| crystal | space group | theory | remark | enthalpy of formation [eV/atom] | measured |
|---|---|---|---|---|---|
| ordered HfTe₀.₅Se₀.₅ | P-6m2, hexagonal | RPA@r2SCAN | - | -0.89 | - |
| YSc4BN6 | P2/m | r2SCAN meta-GGA | - | -1.40 | - |
| ordered Hf₀.₅Ti₀.₅TaSi₄ | P2, monoclinic | optB86b-vdW | - | -0.49 | - |
| ordered Cs₀.₅Rb₀.₅Te₀.₅Se₀.₅ | P3m1, trigonal | MS1 | - | -1.03 | - |
| MgSc₂HfO₆ | R3, rhombohedral | MS0 | - | -3.58 | - |
| cadmium metaborate | Cccm, orthorhombic | MACE-MPA-0 (machine-learned potential) | - | -2.08 | - |
| silver aluminum selenide | P3m1, trigonal | DFT (PBEsol) | - | -0.53 | - |
| ordered AlP₀.₂₅As₀.₇₅ | Amm2, orthorhombic | optB88-vdW | - | -0.65 | - |
| In₃Al₄As₄Bi₃ | R3m, rhombohedral | r2SCAN meta-GGA | - | -0.24 | - |
| MgSnCSe | Aem2, orthorhombic | r2SCAN meta-GGA | - | 0.03 | - |
| MnFeCd | Pnma, orthorhombic | HSE06 hybrid DFT | doubtful | 0.16 | - |
| Ba2AlO3Br | P4/nmm | optB88-vdW | doubtful: it includes the strain energy of another functional's geometry | -3.11 | - |
| ordered Mg₀.₈Zn₀.₂Se | R-3m, rhombohedral | SevenNet-l3i5 (machine-learned potential) | - | -1.05 | - |
| RuPtAl | Cmcm | MACE-MPA-0 (machine-learned potential) | - | -0.48 | - |
| Sc₅Ga₄ | C2/m, monoclinic | DFT (PBEsol) | - | -0.55 | - |
| YAuOS | Cmme | SevenNet-0 (machine-learned potential) | - | -1.93 | - |
| MgTi₃N | Pm-3m, cubic | TPSS | - | -0.74 | - |
| La₂TiN₂Te₂ | I4/mmm, tetragonal | revTPSS | doubtful: it includes the strain energy of another functional's geometry | -1.59 | - |
| ordered Cs₁.₅Li₀.₅PdH₂ | Amm2, orthorhombic | r2SCAN meta-GGA | - | -0.22 | - |
| IrPt3Cu2Al3 | Pmm2 | MACE-MPA-0 (machine-learned potential) | - | -0.24 | - |
| Ge5C3 | P-4m2 | HSE06 hybrid DFT | doubtful: it includes the strain energy of another functional's geometry | 1.17 | - |
| ordered ZrS₀.₂Se₀.₈Te | P3m1, trigonal | N12 | doubtful: it includes the strain energy of another functional's geometry | -1.06 | - |
| NiFe8Pt3 | P2/m | HSE06 hybrid DFT | - | -0.37 | - |
| FeNi₂S₄ | C2/m, monoclinic | r2SCAN meta-GGA | doubtful: it relaxed to a cell whose proportions differ from the given one's by over 8% | -0.47 | - |
| Ca5Al4Sn | P4/mmm | r2SCAN-L | doubtful: it includes the strain energy of another functional's geometry | -0.30 | - |
| CsO₄Cl | P4₂/nmc, tetragonal | DFT-LDA | doubtful: it includes the strain energy of another functional's geometry | -0.98 | CsO4Cl (Pnma): formation enthalpy = -443 kJ/mol (at 298 K) |
| FeTi₂Si₂ | Immm, orthorhombic | r2SCAN+rVV10 | doubtful: it includes the strain energy of another functional's geometry | -0.63 | - |
| cadmium selenate | Cmcm, orthorhombic | r2SCAN+rVV10 | - | -1.03 | CdSeO4 (phase not stated): formation enthalpy = -151.3 kcal/mol (298 K) |
| ordered Cd₀.₂₅Zn₀.₇₅Se | P-4m2, tetragonal | PET-OMat-S (machine-learned potential) | - | -0.68 | - |
| Ba4Sr3MgGe4 | Pm | DFT (PBEsol) | - | -0.54 | - |
| Au₂TiF₆ | P-31m, trigonal | DFT-LDA | - | -2.23 | - |
| YNi₂B₂ | Fddd, orthorhombic | BEEF-vdW | - | -0.38 | - |